Calculated properties

1. monoclinic manganese metavanadate: derived from the RPA on the spins' coupling (on r²SCAN+U's orbitals) (remark: too small to rank the orders) magnitude of the RPA energy difference between FM and the most stable non-FM spin configuration 0.0 meV per magnetic atom
2. monoclinic SbBrCl6 (C2/m): optB86b-vdW chain–chain binding energy E_bind 122 meV/Å, E_chain − E_bulk per unit length (free chain vs. most stable solid) 149 meV/Å
3. rhombohedral Fe2ScMoO6 (R3): r²SCAN+U shear modulus of elasticity 80 GPa, tensile modulus 213 GPa
4. tetragonal Co3Al2 (I4/mmm), double counting: fixed, bands: r2scan, kelvin: 600: r²SCAN+DMFT at 600 K with a fixed double counting, paramagnetic theoretical paramagnetic-phase band gap from dynamical mean-field theory 0.0 eV, largest long-lived local moment of the paramagnet along a single axis from dynamical mean-field theory 0.59 μ_B, maximum DMFT instantaneous local moment √⟨m_z²⟩ 1.45 μ_B
5. hexagonal ThAlSi2 (P-6m2): r2SCAN D_calc 5.89 g/cm³, cohesive energy 5.14 eV per atom, density of states at the Fermi energy 0.255 per eV per atom
6. orthorhombic yttrium cobaltite (Pnma): r²SCAN+U magnetic moment 0.00 Bohr magnetons per atom
7. Pb2TcO4 (P42/mbc): r2SCAN D_calc 8.16 g/cm³, energy relative to competing phases -4 meV atom⁻¹, cohesive energy 4.77 eV per atom
8. orthorhombic ZnIn2P2Te (Imm2), light: sun, lifetime: 1, gap: HSE06, bands: semilocal: HSE06, with r²SCAN's spin-orbit correction theoretical absorber band gap in the cell 1.44 eV
9. tetragonal SrCrF4 (I4/mcm): r²SCAN+U atomic volume 14.7 A^3/atom; vs measured: volume 14.64 Å³/atom (diffraction)
10. Ti2(CN2)N2 (C2/m): r²SCAN+rVV10 formation energy from the elements -1.11 eV per atom
11. tetragonal Ag2HgZnCl4 (I-42m): r2SCAN formation energy from the elements -0.74 eV per atom
12. tetragonal CsMoO3F (P-421m): HSE06 theoretical direct band gap 2.91 eV